At the HSE06 hybrid DFT level, CuAlSnSe4 (space group I-4) (-1% biaxial strain in the (001) plane) shows a computed E_gap of 1.75 eV. In experiments on unstrained CuAlSnSe4 (tetragonal), the band gap is 1.9 eV.
At the r2SCAN meta-GGA level, Ga₂TeSe (space group P4mm) shows a ΔH_f of -0.31 eV per atom.
According to r2SCAN meta-GGA, BaMgLi₂V₂O₈ (space group P3̄) has a V/N of 12.1 Å^3/atom.
According to TM, TiNbCN (space group Pmm2) has a ΔH_f of -0.77 eV per atom.
According to r2SCAN+SOC, PdSnSb₂ (space group Cmmm) has a computed E_gap of 0.00 eV.
According to r2SCAN meta-GGA, TiTaRe₂Mo₄ (space group R3̄m) has a ρ_ph(300 K) in the ab plane of 6.433 μΩ-cm, a phonon-limited resistivity along the c axis at 300 K of 6.683 μΩ-cm, an EPC constant λ of 0.180 and a mean free path l_e of conduction electrons at 300 K of 21.82 nm.
At the r2SCAN meta-GGA level, Zn₈SeTe₇ (space group P3m1) (ε_biax = -3% in the (101̄0) plane) shows a V/N of 26.8 Å^3/atom.
According to B1WC, BaAg₂SnS₄ (space group I222) (-2.4% axial strain in the [010] direction) has a computed E_gap of 1.35 eV. Experiment gives unstrained BaAg2SnS4 (orthorhombic, I222) a band gap of 1.77 eV (single crystal).
At the DFT (PBEsol) level, Nb₂IrPt₅ (space group I4/mmm) (-3% axial strain in the [100] direction) shows a computed E_gap of 0.00 eV.
At the HSE06 hybrid DFT level, Ti2TaSi3 (space group P2/m) shows a computed E_gap of 0.00 eV.
At the r2SCAN+SOC level, AgMg₂Ga (space group R3m) (remark: doubtful) shows a density of states within about 0.2 eV of the Fermi energy of 0.312 states/eV per atom.
At the HSE06 hybrid DFT level, Na₂AcLuS₄ (space group P2/m) shows a frequency of the lowest Γ-point optical mode (negative values denote imaginary frequencies) of 52.50 cm^-1.
At the DFT (PBEsol) level, Mg₃Zn₂Se₅ (space group C2/m) shows a reciprocal of the direction-averaged inverse hole effective mass of 0.401 m₀, a Voigt–Reuss–Hill shear modulus of 43.16 GPa, a Hill-averaged Young's modulus of 107.5 GPa, a Poisson's ratio (Hill) of 0.246 and a polycrystalline longitudinal sound velocity of 5.011 km/s.
At the HSE06 hybrid DFT level, Ga2S3 (space group Fddd) shows a computed lowest direct bandgap of 1.650 eV. As measured, Ga2S3 (Cc) has a band gap of 3.4 eV.
According to DFT (PBEsol), GaBiS2 (space group P2/c) has a V/N of 22.2 Å^3/atom.
At the r2SCAN meta-GGA level, LaTa₂Ir₂ (space group I4/mmm) shows a resistivity ρ at 300 K of 17.5 μΩ-cm.
At the r2SCAN-L level, RuSi (space group Cmcm) shows a ΔH_f of -0.03 eV per atom. Experiment gives RuSi (phase not stated) a formation enthalpy of -67 kJ/mol (298 K).
At the HSE06 hybrid DFT level, Rb₂ScInBr₆ (space group R3̄) shows a computed E_gap of 3.34 eV.
At the DFT (PBEsol) level, Ca4Po3Te (space group Pm-3m) (+2.4% biaxial strain in the (001) plane) shows a computed E_gap of 1.34 eV.
According to HSE06 hybrid DFT, Ta₄Re (space group R3̄m) has a single-crystal elastic constant C33 of 383.7 GPa, a single-crystal elastic constant C44 of 100.6 GPa, a Poisson's ratio (Hill) of 0.345, a polycrystalline longitudinal sound velocity of 4.450 km/s, a S-wave velocity of the polycrystalline material of 2.162 km/s and a Debye temperature Θ_D from the average sound velocity of 280.2 K.
According to PET-OMAD-S (machine-learned potential), layered hexagonal MgMoN₂ (-1% axial strain in the [0001] direction) has a strain energy E_s of 1.687 meV per atom and a uniaxial stress (tension positive) of -5.658 GPa.
At the vdW-DF-cx level, TaV₂MoO₆ (space group R3) (remark: doubtful: it relaxed to a cell whose proportions differ from the given one's by over 8%) shows a net magnetization of 0.30 μB/atom.
At the SevenNet-l3i5 (machine-learned potential) level, C40 CrSi₂ shows a V/N of 11.9 Å^3/atom. In the lab, it shows a volume of 12.02 Å³/atom (diffraction).
According to DFT (PBEsol), Sc2SeS2 (space group Pm) has a V/N of 22.1 Å^3/atom.
According to rVV10, Ti₂Pt₂S₃Se₅ (space group Pm) has a frequency of the lowest Γ-point optical mode (negative values denote imaginary frequencies) of -63.55 cm^-1.
At the DFT (PBEsol) level, TiClBr₃ (space group Cc) shows a computed E_gap of 1.67 eV.
At the DFT (PBEsol) level, MgAl4As4Se (space group R3m) shows a conduction-band effective mass of 0.34 m₀.
At the r2SCAN meta-GGA level, MgCd₄Se₂Te₃ (space group R3m) (at 4 GPa) (remark: without LO-TO splitting) shows a highest optical phonon frequency at Γ of 303 cm^-1.
According to rev-vdW-DF2, ZrSnPtS₆ (space group P3m1) has a computed E_gap of 0.44 eV.
According to r2SCAN meta-GGA, MgCd3Te3Se (space group Pm) (remark: doubtful) has a relative permittivity ε_r (electronic contribution, averaged over directions) of 6.440 and a direction-averaged n(0) of 2.538.
At the SevenNet-l3i5 (machine-learned potential) level, Sr₃AlO (space group Pm3̄m) shows a polycrystalline longitudinal sound velocity of 4.301 km/s, a S-wave velocity of the polycrystalline material of 2.421 km/s and a Debye temperature Θ_D from the average sound velocity of 263.7 K.
At the DFT-LDA level, Li₂Zn₂PSb (space group R3m) shows a ΔH_f of -0.43 eV per atom.